| crystal | symmetry | system | functional | result | experiment |
|---|---|---|---|---|---|
| Cr1 Lu3 O8 Pb1 | No. 63 | - | PBE+U | cell parameter a 5.534 Å; unit-cell parameter b 17.80 Å; cell length c 7.235 Å | - |
| HgZn3S4 | P3m1 | - | GGA-PBE | cell parameter a 3.929 Å; cell length c 13.02 Å; calculated density 5.011 g/cm^3; average nearest-neighbor distance 2.381 Å; distance from sulfur to the closest atom in its first coordination shell 2.347 Å; first-shell S bond distance (max.) 2.546 Å | - |
| Sb2 Se2 Te1 | No. 166 | -1.5% [1$\bar{1}$00] uniaxial strain | PBE+D3(BJ) | cell parameter a 4.068 Å; cell length c 28.73 Å; calculated density 6.340 g/cm^3; average nearest-neighbor distance 2.868 Å; distance from tellurium to the closest atom in its first coordination shell 3.129 Å; first-shell Te bond distance (max.) 3.129 Å | unstrained Sb2 Se2 Te1 (tetradymite type, R-3m): a = 4.105 Å |
| Ba4 Bi1 Sb1 | No. 107 | (001) biaxial strain, ε = -2.4% | GGA-PBE | cell parameter a 5.203 Å; cell length c 19.39 Å; calculated density 5.567 g/cm^3; average nearest-neighbor distance 3.619 Å; distance from antimony to the closest atom in its first coordination shell 3.595 Å; first-shell Sb bond distance (max.) 3.785 Å | - |
| Al1 C2 Ta2 Ti1 | No. 156 | - | GGA-PBEsol | cell parameter a 3.084 Å; cell length c 18.71 Å; calculated density 9.928 g/cm^3; average nearest-neighbor distance 2.258 Å; distance from tantalum to the closest atom in its first coordination shell 2.138 Å; first-shell Ta bond distance (max.) 2.224 Å | - |
| S2 Se1 Sn5 Te2 | No. 107 | at 1.5 gigapascals | GGA-PBE | cell parameter a 4.293 Å; cell length c 31.04 Å; calculated density 5.759 g/cm^3; average nearest-neighbor distance 2.832 Å; distance from tellurium to the closest atom in its first coordination shell 3.008 Å; first-shell Te bond distance (max.) 3.386 Å | - |
| Sr3ZrHf2O9 | P4/mmm | - | GGA-PBEsol | cell parameter a 4.114 Å; cell length c 12.34 Å; calculated density 6.798 g/cm^3; average nearest-neighbor distance 2.225 Å; distance from oxygen to the closest atom in its first coordination shell 2.051 Å; first-shell O bond distance (max.) 2.068 Å | - |
| In1 N5 Sc4 | No. 166 | (0001) biaxial strain, ε = -0.8% | GGA-PBEsol | cell parameter a 3.169 Å; cell length c 38.95 Å; calculated density 5.363 g/cm^3; average nearest-neighbor distance 2.232 Å; distance from scandium to the closest atom in its first coordination shell 2.210 Å; first-shell Sc bond distance (max.) 2.240 Å | - |
| CaCl2-type CaBr2 | Pnnm | - | GGA-PBEsol | cell parameter a 6.506 Å; unit-cell parameter b 6.850 Å; cell length c 4.304 Å; calculated density 3.460 g/cm^3; average nearest-neighbor distance 2.871 Å; distance from calcium to the closest atom in its first coordination shell 2.871 Å | a = 6.584, b = 6.871, c = 4.342 Å (diffraction, on the paper's own axes), density 3.35 g/cm³ (298 K) |
| C4 Ta2 Ti1 V1 | No. 12 | +1.2% [010] uniaxial strain | GGA-PBEsol | cell parameter a 10.09 Å; unit-cell parameter b 3.114 Å; cell length c 5.315 Å; calculated density 10.27 g/cm^3; average nearest-neighbor distance 2.150 Å; distance from tantalum to the closest atom in its first coordination shell 2.184 Å | - |
| Pt1 Ru9 | No. 187 | - | r²SCAN | cell parameter a 2.711 Å; cell length c 21.49 Å; calculated density 13.40 g/cm^3; average nearest-neighbor distance 2.627 Å; distance from ruthenium to the closest atom in its first coordination shell 2.591 Å; first-shell Ru bond distance (max.) 2.776 Å | - |
| Sr2HfZrO6 | P4/mmm | at 20 GPa | GGA-PBEsol | cell parameter a 5.637 Å; cell length c 3.985 Å; calculated density 7.093 g/cm^3; average nearest-neighbor distance 2.154 Å; distance from hafnium to the closest atom in its first coordination shell 1.985 Å; first-shell Hf bond distance (max.) 1.993 Å | - |
| Sc2GaAl | Cmmm | +0.8% biaxial strain in the (100) plane | GGA-PBE | cell parameter a 6.227 Å; unit-cell parameter b 7.828 Å; cell length c 3.170 Å; calculated density 4.011 g/cm^3; average nearest-neighbor distance 2.961 Å; distance from gallium to the closest atom in its first coordination shell 2.961 Å | - |
| Mg1 O2 Zn1 | No. 166 | (0001) biaxial strain, ε = -1.6% | GGA-PBE | cell parameter a 2.993 Å; cell length c 14.95 Å; calculated density 5.227 g/cm^3; average nearest-neighbor distance 2.117 Å; distance from oxygen to the closest atom in its first coordination shell 2.104 Å; first-shell O bond distance (max.) 2.157 Å | - |
| wurtzite GaN | - | -1% [0001] uniaxial strain | GGA-PBEsol | cell parameter a 3.189 Å; cell length c 5.134 Å; calculated density 6.150 g/cm^3; average nearest-neighbor distance 1.944 Å; distance from gallium to the closest atom in its first coordination shell 1.944 Å; first-shell Ga bond distance (max.) 1.944 Å | unstrained GaN (P63mc): density 6.15 g/cm³ (298 K); unstrained GaN (wurtzite, P63mc): a = 3.189, c = 5.185 Å (298 K) |
| B1 AgBr | - | NaCl-type starting structure | r²SCAN | cell parameter a 5.785 Å; calculated density 6.443 g/cm^3; average nearest-neighbor distance 2.892 Å; min. NN distance for Ag 2.892 Å | a = 5.77 Å (fcc), density 6.5 g/cm³ (298 K) |
| Ga2 Se1 Te1 | No. 187 | (0001) biaxial strain, ε = -1% | PBE+D3(BJ) | cell parameter a 3.895 Å; cell length c 16.38 Å; calculated density 5.340 g/cm^3; average nearest-neighbor distance 2.510 Å; distance from selenium to the closest atom in its first coordination shell 2.517 Å; first-shell Se bond distance (max.) 2.517 Å | - |
| Hf1 Pt1 Se4 | No. 10 | - | PBE+D3(BJ) | cell parameter a 5.881 Å; unit-cell parameter b 3.743 Å; cell length c 6.110 Å; calculated density 8.520 g/cm^3; average nearest-neighbor distance 2.575 Å; β (conventional cell) 92.20 deg | - |
| Ag1 Br4 Sc1 | No. 10 | -1.6% [001] uniaxial strain | PBE+D3(BJ) | cell parameter a 6.224 Å; unit-cell parameter b 3.908 Å; cell length c 6.894 Å; calculated density 4.680 g/cm^3; average nearest-neighbor distance 2.680 Å; distance from scandium to the closest atom in its first coordination shell 2.627 Å | - |
| VMoCo2Si2 | Pmn21 | -0.75% biaxial strain in the (001) plane | GGA-PBEsol | cell parameter a 3.502 Å; unit-cell parameter b 5.930 Å; cell length c 6.862 Å; calculated density 7.479 g/cm^3; average nearest-neighbor distance 2.316 Å; distance from vanadium to the closest atom in its first coordination shell 2.503 Å | - |
| B2 N1 P1 | No. 25 | at 1 gigapascals | PBE+D3(BJ) | cell parameter a 2.821 Å; unit-cell parameter b 6.554 Å; cell length c 5.025 Å; calculated density 2.380 g/cm^3; average nearest-neighbor distance 1.554 Å; distance from boron to the closest atom in its first coordination shell 1.447 Å | - |
| Mn1 P1 Se3 | No. 148 | at 2 gigapascals | rev-vdW-DF2 | cell parameter a 6.274 Å; cell length c 18.93 Å; calculated density 4.983 g/cm^3; average nearest-neighbor distance 2.309 Å; distance from phosphorus to the closest atom in its first coordination shell 2.222 Å; first-shell P bond distance (max.) 2.224 Å | Mn1 P1 Se3 (R-3) at ambient pressure: a = 6.38 Å |
| O3 S3 Sc4 | No. 10 | at 4 gigapascals | r²SCAN | cell parameter a 6.214 Å; unit-cell parameter b 3.320 Å; cell length c 7.502 Å; calculated density 3.553 g/cm^3; average nearest-neighbor distance 2.229 Å; distance from oxygen to the closest atom in its first coordination shell 2.073 Å | - |
| Se6 Sn2 Ta1 | No. 164 | - | PBE+D3(BJ) | cell parameter a 3.709 Å; cell length c 18.20 Å; calculated density 6.831 g/cm^3; average nearest-neighbor distance 2.679 Å; distance from selenium to the closest atom in its first coordination shell 2.646 Å; first-shell Se bond distance (max.) 2.697 Å | - |
| A15 V$_3$Ge | - | - | r²SCAN | cell parameter a 4.741 Å; calculated density 7.028 g/cm^3; average nearest-neighbor distance 2.440 Å | a = 4.769 Å (beta-W type (A15), X-ray diffraction) |
| CoCu3 | Cmmm | +2% uniaxial strain along [100] | GGA-PBEsol | cell parameter a 5.154 Å; unit-cell parameter b 7.090 Å; cell length c 2.456 Å; calculated density 9.235 g/cm^3; average nearest-neighbor distance 2.456 Å; distance from copper to the closest atom in its first coordination shell 2.456 Å | - |
| TaNbP2 | Pc | +0.75% biaxial strain in the (001) plane | GGA-PBEsol | cell parameter a 4.725 Å; unit-cell parameter b 4.726 Å; cell length c 6.087 Å; calculated density 8.902 g/cm^3; average nearest-neighbor distance 2.518 Å; distance from niobium to the closest atom in its first coordination shell 2.517 Å | - |
| HfSSe | P3m1 | +1.5% uniaxial strain along [1-100] | PBE+D3(BJ) | cell parameter a 3.695 Å; cell length c 5.910 Å; calculated density 6.943 g/cm^3; average nearest-neighbor distance 2.580 Å; distance from sulfur to the closest atom in its first coordination shell 2.535 Å; first-shell S bond distance (max.) 2.546 Å | - |
| GeBi2Se2Te2 | I-4m2 | at 8 GPa | GGA-PBE | cell parameter a 5.793 Å; cell length c 11.55 Å; calculated density 7.744 g/cm^3; average nearest-neighbor distance 2.844 Å; distance from selenium to the closest atom in its first coordination shell 2.897 Å; first-shell Se bond distance (max.) 2.942 Å | - |
| Ba4 Fe7 La2 O15 | No. 65 | - | PBE+U | cell parameter a 4.081 Å; unit-cell parameter b 51.50 Å; cell length c 3.975 Å | - |
| Al4 Cu3 Ni5 | No. 156 | at 10 gigapascals | GGA-PBEsol | cell parameter a 3.949 Å; cell length c 9.748 Å; calculated density 7.466 g/cm^3; average nearest-neighbor distance 2.393 Å; distance from aluminum to the closest atom in its first coordination shell 2.364 Å; first-shell Al bond distance (max.) 2.895 Å | - |
| ZrTi2SnS8 | C2/m | - | PBE+D3(BJ) | cell parameter a 23.32 Å; unit-cell parameter b 3.520 Å; cell length c 6.104 Å; calculated density 3.846 g/cm^3; average nearest-neighbor distance 2.489 Å; β (conventional cell) 104.3 deg | - |